DFT results

Within r2SCAN, Al10Si2O19 (Cmc21) is found to have an atomic volume of 10.8 A^3/atom. Within r2SCAN, EuCuP2O7 (P-1) is found to have an atomic volume of 11.7 A^3/atom. Within r2SCAN, La4PtCu3 (Pmm2) is found to have an atomic volume of 25.2 A^3/atom. Ir2TiAl (I4/mmm) was studied in r2SCAN, where its atomic volume equals 14.2 A^3/atom. Within r2SCAN, Sc4AuAl3 (P4/mmm) is found to have an atomic volume of 19.3 A^3/atom. Within r2SCAN, La4IrSi3 (Pmm2) is found to have an atomic volume of 25.6 A^3/atom. C6H4Br2ClN (P21/c) was studied in r2SCAN+rVV10, where its atomic volume equals 13.5 A^3/atom. Measurements on it find a volume of 14.33 Å³/atom (296 K, diffraction). LaYIn2Se4 (P2/m) was studied in r2SCAN+rVV10, where its atomic volume equals 29.6 A^3/atom. Within r2SCAN, CaAcAsH2 (Cmcm) is found to have an atomic volume of 19.6 A^3/atom. HfCo5B2 (Immm) was studied in r2SCAN, where its atomic volume equals 10.5 A^3/atom. Within r2SCAN, Pd5Ga6 (Immm) is found to have an atomic volume of 15.3 A^3/atom. C6H12N4O6 (P21/c) was studied in r2SCAN+rVV10, where its atomic volume equals 9.1 A^3/atom. In the lab, it shows a volume of 9.67 Å³/atom (100 K, diffraction).